Calculated properties

lanthanum rhodium arsenide LaRh2As2 (P4/nmm, #129), -0.75% (001) biaxial strain by vdW-DF => mean atomic volume 20.1 A^3/atom
L21 VCo2Al by LDA => mean atomic volume 11.1 A^3/atom
Ni (nickel) by LDA => mean atomic volume 10.0 A^3/atom [experiment: volume = 10.94 Å³/atom (293 K, diffraction)]
potassium tantalum niobium oxide K2TaNbO6 (Fm-3m, #225), -0.8% (001) biaxial strain by PET-OMat-S (machine-learned potential) => mean atomic volume 13.0 A^3/atom